First-principles data

Compound  Space group  System  Method  Remark  Result  experiment
rhombohedral Ag2SnWO6  R-3  -  PET-OMat-S (machine-learned potential)  without LO-TO splitting  top zone-centre optical mode 817 cm-1  -
trigonal CrMoN2  P-3m1  (0001)-plane biaxial strain: +2.4%  DFT (LDA)  doubtful  volume 9 Å^3/atom  -
hexagonal Ni3Si2  P-6m2  -  PET-OMat-S (machine-learned potential)  -  ΔEf -0.4 eV per atom  Ni3Si2 (orthorhombic, Cmc21): formation enthalpy -224 kJ/mol (298 K)
cubic Na2LiScF6  Fm-3m  -  DFT-PBEsol  -  ΔEf -3.2 eV per atom  -
Sn2ZrS6  -  sheet, on the lattice of Sn2GeS6  DFT-r2SCAN  -  CBM depth below vacuum 5.7 eV  -
monoclinic ordered Hf0.5Ti0.5O2  Cm  -  SevenNet-0+D3(BJ) (machine-learned potential)  -  volume 13 Å^3/atom  -
β-TaNO  -  -  DFT-PBE  -  lattice parameter a 5.008 Å; b-axis length 5.066 Å; c lattice constant 5.226 Å; ρ 10.72 g/cc; mean nearest-neighbour distance 2.036 Å; conventional unit-cell parameter β 99.70 deg  a = 4.967, b = 5.035, c = 5.183 Å (baddeleyite (monoclinic), 300 K, powder XRD, on the paper's own axes)
orthorhombic ordered GaP0.5As0.5  Pmn21  -  DFT-PBEsol  -  CBM effective mass 0.07 m_e  -
trigonal ordered Cd0.5Hg0.5Te  P3m1  ε_biax = +1.5% in the (0001) plane, all other strains zero  DFT-PBEsol  -  mean nearest-neighbour distance 2.845 Å; minimum first-shell distance around Cd 2.843 Å; largest Cd–ligand distance in the first coordination shell 2.845 Å  -
trigonal Sn4PtTe10  P-3m1  at a pressure of 4 GPa  DFT (LDA)  -  mean density of states in a window of roughly ±0.4 eV centred on EF 0.518 states/eV per atom  -
trigonal RhCuAl  P3m1  -  DFT (LDA)  doubtful: it includes the strain energy of another functional's geometry  ΔEf -0.2 eV per atom  -
tetragonal PtTl2  I4/mcm  -  DFT-PBE  -  bulk modulus 64 GPa  -